DFT results

Q: What does r²SCAN linear response, Monte Carlo give for GdNbO4 in C2/c?
A: The T_N (linear response) is 2.0 K.
Experiment gives it a Néel temperature of 1.67 K.